{"compound": "PbBiO2F", "space_group": "P21/m", "system": "uniaxial strain ∥ [001]: -1.5%", "method": "DD-r2SCANH", "computed band-gap energy [eV]": 4.00}
{"compound": "ZrSiO4", "space_group": "I-4m2", "method": "GGA-PBEsol", "computed band-gap energy [eV]": 5.02, "experimental value": "ZrSiO4 (I41/amd): band gap 7.1 eV (estimate from synchrotron-excited luminescence spectra)"}
{"compound": "Cr2AlB", "space_group": "P63/mmc", "system": "uniaxial ε_[11-20] = +1.6%, ε_⊥ = 0", "method": "optB86b-vdW", "computed band-gap energy [eV]": 0.00}
{"compound": "SrTa2O6", "space_group": "C2/m", "method": "HSE", "computed band-gap energy [eV]": 5.83, "experimental value": "SrTa2O6 (phase not stated): band gap 4.4 eV (powder)"}